## Eu1 Ga1 Ge1 (space group P6$_3$/mmc), neutral Ga vacancy defect (Vac$_\text{Ga}$), 36 atoms/cell
r2SCAN results
spin polarisation near the Fermi level: 86.53 %
net spin magnetisation per cell: 83.77 Bohr magnetons
highest spin moment of any atom: 6.867 Bohr magnetons

## Co1 Fe2 (space group P$\bar{6}$m2), Ni-for-Co substitution (Ni$_\text{Co}$), x_Ni = 12.5%
r2SCAN results
spin polarisation near the Fermi level: -71.56 %
highest spin moment of any atom: 2.565 Bohr magnetons

## TiNiSi-type MnCoGe
r2SCAN results
spin polarisation near the Fermi level: 15.92 %
highest spin moment of any atom: 3.571 Bohr magnetons
observed: ordered moment = 3.54 μB (for Mn, 1.2 K, neutron powder diffraction)

## Ni3 Pt2 (space group I4/mmm), (101)-oriented surface, 5.3 Å thick film
r2SCAN results
spin polarisation near the Fermi level: -54.89 %
highest spin moment of any atom: 1.005 Bohr magnetons

## Fe1 P1 Pd1 (space group P4/nmm), Sb-for-P substitution (Sb$_\text{P}$), 1 in every 8 substituted
HSE06 results
spin polarisation near the Fermi level: 7.83 %
net spin magnetisation per cell: 16.36 Bohr magnetons
highest spin moment of any atom: 2.697 Bohr magnetons

## 6H-BaRuO3 (space group P63/mmc), Ti substituting for Ru (site 2 of 2), 1 in 6
r2SCAN results
spin polarisation near the Fermi level: -28.95 %
highest spin moment of any atom: 1.479 Bohr magnetons

## CoAgCu5 (space group R3m), (11-20) surface, 6.5 Å film
r2SCAN results
spin polarisation near the Fermi level: -19.70 %
highest spin moment of any atom: 2.095 Bohr magnetons

## Fe2 Mn1 Ni3 (space group Amm2), (010)-oriented surface, 5.2 Å thick film
HISS results
remark: doubtful
spin polarisation near the Fermi level: 7.84 %

## Ca1 Fe1 Mn1 Si2 (space group I$\bar{4}$m2), (100)-oriented surface, 7.7 Å thick film
HSE06 results
remark: doubtful
spin polarisation near the Fermi level: 13.43 %

## Co2 Sc1 Zr1 (space group Fm$\bar{3}$m)
PBEsol results
spin polarisation near the Fermi level: 6.50 %

## Co1 Ir2 Mo1 (space group I4/mmm), (100)-oriented surface, 3.8 Å thick film
r2SCAN+rVV10 results
remark: doubtful
spin polarisation near the Fermi level: 18.35 %

## Ba$_2$DyNbO$_6$ (barium dysprosium niobate) (space group Fm$\bar{3}$m), Sb-for-Nb substitution (Sb$_\text{Nb}$), 1 in every 4 substituted
PBEsol results
spin polarisation near the Fermi level: -99.84 %
net spin magnetisation per cell: 20 Bohr magnetons

## Rh3Ni4, (001) film, about 12 Å thick ({100} on the underlying cubic axes), with Co for the outermost Rh
PBEsol results
spin polarisation near the Fermi level: -60.40 %

## CoNi3Al4 (space group Pmmm), Au substituting for Ni (site 2 of 2), 1 in 12
HSE06 results
spin polarisation near the Fermi level: -14.22 %
highest spin moment of any atom: 1.518 Bohr magnetons

## Cr1 Ru5 Si4 (space group P4/mmm)
HSE06 results
remark: not the ground state; doubtful
spin polarisation near the Fermi level: 28.29 %

## AlB$_2$ (aluminum diboride) (space group P6/mmm), Co-for-Al substitution (Co$_\text{Al}$), 1 in every 18 substituted
r2SCAN results
spin polarisation near the Fermi level: -13.12 %
highest spin moment of any atom: 1.770 Bohr magnetons

## hexagonal Ni$_3$In, (0001)-oriented surface, 6.2 Å thick film
HSE06 results
remark: doubtful
spin polarisation near the Fermi level: -8.06 %

## Cr3 Mo1 Rh4 (space group I4/mmm), (100)-oriented surface, 7.5 Å thick film
PBEsol results
remark: not the ground state; doubtful: the run may have ended in a false, metastable or unconverged electronic or spin state
spin polarisation near the Fermi level: 2.88 %

## Co2 Ni1 Pd1 (space group P3m1), Cu-for-Pd substitution (Cu$_\text{Pd}$) (next to 3 Co and 9 Pd), x_Cu = 12.5%
r2SCAN results
spin polarisation near the Fermi level: -65.07 %
net spin magnetisation per cell: 36.39 Bohr magnetons
highest spin moment of any atom: 2.045 Bohr magnetons

## C1 Te1 Y3 (space group Cmcm), Gd-for-Y substitution (Gd$_\text{Y}$) (14-fold site), 1 in every 18 substituted
PBEsol results
spin polarisation near the Fermi level: -5.47 %
highest spin moment of any atom: 7.001 Bohr magnetons

## Pd6 Ta1 V1 (space group P4/mmm)
HSE06 results
remark: doubtful: the average over energy may be far from the value at the Fermi level itself, and can even change the other way
spin polarisation near the Fermi level: 55.80 %

## Co1 Rh3 Ti4 (space group P4/mmm)
r2SCAN+rVV10 results
remark: doubtful
spin polarisation near the Fermi level: 11.03 %

## RhPd4Ni4, (100) film, about 8 Å thick (on the ordered crystal's own axes), with Co for the outermost Ni
BEEF-vdW results
spin polarisation near the Fermi level: -68.08 %
highest spin moment of any atom: 2.050 Bohr magnetons

## double perovskite Ba2CoMoO6
r2SCAN results
spin polarisation near the Fermi level: -99.75 %
highest spin moment of any atom: 2.714 Bohr magnetons
observed: ordered moment = 2 μB (for Co, 4 K, neutron diffraction)

## NaSrRu2O6 (space group Pmc21), neutral Sr-on-Na antisite, 40-atom cell
HSE06 results
remark: doubtful
spin polarisation near the Fermi level: -99.98 %

## Co3CuAl2 (space group P4mm), (110) surface, 3.9 Å film
HISS results
remark: doubtful
spin polarisation near the Fermi level: 54.44 %

## Co2 Nb1 Te3 (space group P2$_1$/m), 2D form, 2-layer slab
HSEsol results
remark: doubtful: differences from other cells or methods may come from unequal k-meshes, smearings or other settings
spin polarisation near the Fermi level: 21.96 %

## fluorite-type PtSn2 (space group Fm-3m), Cr substituting for Pt, 1 in 8
r2SCAN results
remark: doubtful
spin polarisation near the Fermi level: -1.37 %

## N3 Ti5 V1 (space group Cmmm), Fe-for-vanadium substitution (Fe$_\text{V}$), 1 in every 4 substituted
HSE06 results
spin polarisation near the Fermi level: -8.22 %
highest spin moment of any atom: 3.265 Bohr magnetons

## Re1 Se8 Ta1 W2 (space group Pmm2)
r2SCAN+D3(BJ) results
spin polarisation near the Fermi level: 7.00 %
highest spin moment of any atom: 0.382 Bohr magnetons
ν$_{VRH}$: 0.208

## Rh3Ni2 (space group I4/mmm), neutral Ni-on-Rh antisite (next to 8 Ni and 4 Rh), 25-atom cell
HSE12 results
spin polarisation near the Fermi level: -36.16 %
net spin magnetisation per cell: 26.64 Bohr magnetons
highest spin moment of any atom: 1.280 Bohr magnetons

## Co2AlSi, (110) film, about 8 Å thick (on the ordered crystal's own axes), with In for the outermost Al
HSE06 results
remark: doubtful
spin polarisation near the Fermi level: 25.32 %